Calculated properties

| Crystal | Symmetry | Case | measured | Theory | Remark | Calculated band gap [eV] |
|---|---|---|---|---|---|---|
| In2NP | Pmc2_1 | +1% uniaxial strain along [100] | - | DFT-LDA | - | 0.00 |
| WS2 | - | sheet, -1% biaxial strain in its plane | - | DFT (PBE) | - | 0.00 |
| Ta6W | Fmmm | - | - | r2SCAN+rVV10 | - | 0.00 |
| ordered In0.75Al0.25N | Pc | +2% biaxial strain in the (001) plane | - | r2SCAN meta-GGA | - | 0.59 |
| Sr4ICl7 | Pm | on the lattice of Ba4ICl7 | - | vdW-DF-cx | - | 4.52 |
| ordered In0.25Ga0.25Al0.5Sb | P1 | P1 order with 58% unlike pairs | - | DFT-LDA | doubtful: the gap is so narrow that the bands may be crossed or inverted | 0.08 |
| GeZrO4 | P2_1/m | -1% uniaxial strain along [010] | - | HSE06@PBE | - | 5.40 |
| In3GaTeSe3 | P3m1 | -1.2% biaxial strain in the (0001) plane | - | PBE+D3(BJ) | - | 0.48 |
| AlBaBO3F2 | P-62c | - | optical gap = 7.52 eV (UV absorption edge) | HSE06@PBE | - | 8.36 |
| zinc-blende cadmium selenide | - | - | band gap = 1.7 eV (zincblende, 300 K) | rVV10 | - | 0.19 |
| MgCd2SeTe2 | P3m1 | - | - | r2SCAN meta-GGA | - | 0.98 |
| rhodium | P6_3/mmc | - | Rh (phase not stated): band gap = 0 eV (a metal, no gap) | vdW-DF-cx | - | 0.00 |
| spinel sodium molybdate | - | +1% biaxial strain in the (001) plane | unstrained Na2MoO4 (Fd-3m): optical gap = 4.57 eV (absorption edge from [F(R)hv]^2 plot, UV-Vis diffuse reflectance) | DFT (PBEsol) | - | 4.43 |
| ordered Ba0.5Sr0.5RuO3 | Fm-3m | -0.5% biaxial strain in the (111) plane | - | DFT (PBEsol) | - | 0.00 |
| cubic diamond (carbon) | - | -3% uniaxial strain along [001] | unstrained C (diamond, Fd-3m): band gap = 5.6 eV (300 K) | GW (G0W0@PBEsol) | - | 4.58 |
| AlGe2TaO6 | Fm-3m | - | - | DFT-LDA | - | 2.01 |